First-principles data

Q: What does DFT (r2SCAN) give for tetragonal CaIr2P2 [I4/mmm]?
A: The compression modulus is 165 GPa.

Q: What does DFT (PBEsol) give for cubic Rh2Ge [Fm-3m]?
A: The volume per atom is 15.3 A^3/atom.
In the lab, Rh2Ge (Pnma) shows a volume of 13.73 Å³/atom (diffraction).

Q: What does rev-vdW-DF2 give for CsSb(SO4)2 [P-3]?
A: The volume per atom is 16.8 A^3/atom.

Task: estimate the DFT (r2SCAN) result for orthorhombic Ba3Sc2IrO9 [Immm].
Answer: compression modulus 143 GPa

Q: What does DFT (r2SCAN) give for tetragonal ScSbO4 [I41md] (temperature: 300)?
A: The lattice contribution to the thermal conductivity at room temperature, maximized over direction (Boltzmann equation, r2SCAN functional) is 22.07 W/m-K, the r2SCAN-BTE orientationally averaged lattice thermal conductivity at room temperature in the isotopically pure limit is 19.71 W/m-K, the 4ph scattering rate Γ_4ph normalised by the total rate for heat-carrying modes at room temperature (BTE with r2SCAN force constants) is 2.9 %, the phonon mean free path at 50% cumulative lattice thermal conductivity at room temperature (BTE, r2SCAN) is 74.4 nm, the r2SCAN phonon thermal conductivity in the a direction at room temperature from Boltzmann transport theory is 18.42 W/m-K and the lattice thermal conductivity along the b axis at room temperature (BTE, r2SCAN) is 18.42 W/m-K.

Q: What does DFT (r2SCAN) give for cubic lanthanum gallium garnet [Ia-3d]?
A: The E_f is -2.75 eV per atom.

Q: What does DFT (r2SCAN) give for Li2O [Pn-3m]?
A: The E_f is -1.66 eV per atom.
Measurements on Li2O (Fm-3m) find a formation enthalpy of -142.3 kcal/mol, or -2.057 eV/atom (298 K).

Task: estimate the r²SCAN+rVV10 result for zinc blende beryllium monosulfide [F-43m].
Answer: volume per atom 14.3 A^3/atom

Q: What does Boltzmann equation in PET-MAD, on a structure that the potential relaxed and DFT didn't give for tetragonal HgBe4Te5 [I-4m2] (temperature: 300)?
A: The off-diagonal fraction κOD/κL at room temperature (phonon Boltzmann transport, MLFF) is 1.72 %, the fraction of the scattering of heat-carrying phonons arising from four-phonon (4ph) processes at room temperature in a Boltzmann transport calculation with a machine learning interatomic potential (MLIP) is 9.6 %, the MLIP-BTE mean free path Λ50 at 50% thermal conductivity accumulation at room temperature is 35.8 nm, the κph(300 K) along a from Boltzmann transport with a machine-learned force field is 7.71 W/m-K, the lattice thermal conductivity κb at room temperature from BTE calculations with an ML potential is 7.71 W/m-K and the κL along c at room temperature (MLIP-BTE) is 2.50 W/m-K.

Task: estimate the DFT (PBEsol) result for tetragonal Sr4Al2Ir2SbAsO6 [P4mm].
Answer: mass density 7.33 g/cm3, energy above the convex hull of competing phases 37 meV per atom and density of states at the Fermi level 0.22 per eV per atom

Q: What does DFT (r2SCAN) give for hexagonal TiAlB4 [P6/mmm]?
A: The volume per atom is 8.5 A^3/atom.

Task: estimate the anisotropic Eliashberg theory in r²SCAN result for orthorhombic La5Pd4S [Immm] (spin-orbit: if heavy).
Answer: anisotropic Eliashberg Tc (r2SCAN, with any spin-orbit correction) 1.5 K

Task: estimate the DFT (r2SCAN) result for hexagonal VPt3 [P63/mmc].
Answer: mass density 17.90 g/cm3, E_coh per atom 5.93 eV per atom and density of states at the Fermi level 1.142 per eV per atom

Q: What does r²SCAN+rVV10 give for the (001) surface plane of monoclinic ordered In0.25Ga0.75S [P21/m]?
A: The surface energy is 0.55 J/m2.

Q: What does DFT (r2SCAN) give for calcite-type aluminium orthoborate?
A: The direction-averaged CLTE at room temperature (full QHA with r2SCAN) is 5.4 ppm/°C, the degree of cancellation of the positive thermal expansivity contribution by negative-γ phonon modes at room temperature (r2SCAN meta-GGA) is 0.00 % and the r2SCAN-calculated κph/CLTE at room temperature is 8.36 MW/m.

Q: What does DFT (r2SCAN) give for CaTa2O6 [P-31m]?
A: The shear modulus is 55 GPa and the E is 143 GPa.

Task: estimate the DFT (r2SCAN) result for tetragonal LaMgTaO5 [P4/nmm].
Answer: volume per atom 15.4 A^3/atom

Q: What does DFT (r2SCAN) give for ZnGa2ZrN4 [I-42m]?
A: The magnetization M is 0.00 μB/atom.

Q: What does r²SCAN+U give for triclinic GaSnVO5 [P-1]?
A: The volume per atom is 13.0 A^3/atom.

Task: estimate the DFT (r2SCAN) result for TiAl2B6 [P6/mmm].
Answer: compression modulus 214 GPa

Task: estimate the full matrix elements in PBEsol, on HSE06's bands result for tetragonal ordered In0.5Al0.5Sb [I-42d] (carriers: electrons) (remark: not converged).
Answer: electron mobility calculated with full electron–phonon matrix elements 9500 cm²/(V s)

Task: estimate the DFT (r2SCAN) result for monoclinic Ba(BrO3)2·H2O [Cc].
Answer: r2SCAN electronic dielectric constant 2.92

Task: estimate the r²SCAN+rVV10 result for monoclinic nitrosyl hexafluorophosphate [Pc].
Answer: E_f -2.14 eV per atom

Task: estimate the r²SCAN, of the electrons alone, at long wavelengths result for RbBa2HfO4F [I4/mcm].
Answer: double refraction 0.083 and index of refraction 1.802

Q: What does DFT (r2SCAN) give for cubic antiperovskite potassium auride oxide (remark: with spin-orbit coupling)?
A: The energy above the convex hull of competing phases is 31 meV per atom.

Q: What does hybrid DFT (HSE06) give for tetragonal vanadium antimonate [I41/a]?
A: The HSE06 hole complexity factor is 5.1, the mh* in the lightest direction (HSE06) is 0.78 mₑ, the HSE06 hole effective mass along the heaviest direction is 1.48 mₑ, the min[E_VB1(k) − E_VB2(k)] for the top two valence bands near the VBM (HSE06) is 0.67 eV, the assured Nv*K* for holes (HSE06) is 5.1 and the assured valence-band density of states effective mass at the HSE06 level is 2.74 mₑ.

Task: estimate the r²SCAN+U+rVV10 result for trigonal TiV2Cl6 [P-31m] (temperature: 300, grain: 20) (remark: without scattering by spins).
Answer: largest eigenvalue of κ_lat (r2SCAN+U, phonon BTE, T = 300 K) 12.53 W/m-K, orientation-averaged κph at room temperature with all elements monoisotopic (Boltzmann transport, r2SCAN with a Hubbard U correction) 8.97 W/m-K, lattice thermal conductivity along the a axis at room temperature from the Boltzmann transport equation with r2SCAN+U 12.53 W/m-K, b-axis κL at room temperature from the phonon BTE with r2SCAN+U 12.53 W/m-K and phonon thermal conductivity in the c direction at room temperature from the BTE with r2SCAN+U force constants 1.34 W/m-K

Q: What does phonons at Γ and the response to a field (r²SCAN+rVV10) give for tetragonal Cu2CdTiTe4 [P-42m] (temperature: 600, bands: hse06, carriers: holes, doping: 19)?
A: The εs (AMSET input) is 12.3 and the effective polar optical phonon energy is 11 meV.

Q: What does an independent-particle absorption spectrum (r²SCAN, shifted to HSE06's gap) give for monoclinic K2Ag2US4 [C2/m]?
A: The computed absorption onset relative to the band gap is 0.46 eV, the double refraction for 589 nm light is 0.254 and the refractive index at 589 nm is 2.34.

Q: What does r²SCAN+U give for TiNbO4 [P21212]?
A: The volume per atom is 11.3 A^3/atom.

Task: estimate the r²SCAN+rVV10 result for 2H-tungsten(IV) telluride [P63/mmc].
Answer: lattice contribution to the thermal conductivity at room temperature, maximized over direction (Boltzmann equation, r2SCAN functional) 26.19 W/m-K

Q: What does r²SCAN+rVV10 give for rhombohedral Pd3AuBi8 [R-3]?
A: The E_f is -0.15 eV per atom.